DFT results

Task: estimate the DFT (PBEsol) result for LiYO2 [#141] (on the lattice of LiInO2) (remark: doubtful).
Answer: harmonic average of the effective mass of holes over crystal directions 0.749 m_e

Q: What does DFT (PBE) give for wurtzite GaN [P63mc] (+3% shear strain between [1-100] and [0001])?
A: The calculated band gap is 1.54 eV.
As measured, unstrained GaN (2H, P63mc) has a band gap of 3.4 eV.

Q: What does SevenNet-0 (machine-learned potential) give for Fe7Pt8Mn [#65]?
A: The E_form is -0.18 eV atom⁻¹.

Q: What does DFT (PBE) give for CsCu2Br3 [#63]?
A: The volume is 31.3 A^3/atom.
As measured, it has a volume of 29.52 Å³/atom (diffraction).

Q: What does PBE+D3(BJ) give for CaSn2ZnO4 [#107] (-2% biaxial strain in the (001) plane)?
A: The mean in-plane stress (negative in compression) is -2.688 GPa.

Task: estimate the PBEsol+D3(BJ) result for InAlSb2 [#156] (+1% uniaxial strain along [11-20]).
Answer: calculated minimum direct band gap 0.265 eV

Q: What does vdW-DF-C09 give for FeCr2S2Se2 [C2/m] (+1.6% biaxial strain in the (001) plane, other dimensions held)?
A: The near-Fermi-level density of states (DOS, window half-width ≈ 0.2 eV) is 0.549 states/eV per atom, the spin polarization near the Fermi level is 88.67 % and the max. atomic spin moment m_s is 3.085 μB.

Q: What does DFT (PBEsol) give for K2PdC2 [#164] (on the lattice of Rb2PdC2)?
A: The average distance from each atom to its closest neighbor is 2.157 Å and the ⟨d⟩ from the K site to its 12 NNs is 3.495 Å.